crystal, space group, case, theory, result, measured
rock-salt rubidium bromide, -, -, revTPSS, volume 43.0 Å³ per atom, volume 40.65 Å³/atom (diffraction)
TiAl2, "Cmmm, no. 65", -1.5% biaxial strain in the (001) plane, LDA, "density of states within about 0.2 eV of the Fermi level 0.407 states/eV per atom; energy relative to the unstrained cell 5.559 meV/atom; mean in-plane stress, positive in tension -3.782 GPa", -
Pb6S3SeTe2, "C2/m, no. 12", -, LDA, formation energy -0.50 eV per atom, -
H4NF, "P63mc, no. 186", +1% biaxial strain in the (0001) plane, PET-OMat-S (machine-learned potential), volume 10.3 Å³ per atom, unstrained H4NF (P63mc): volume 10.17 Å³/atom (diffraction)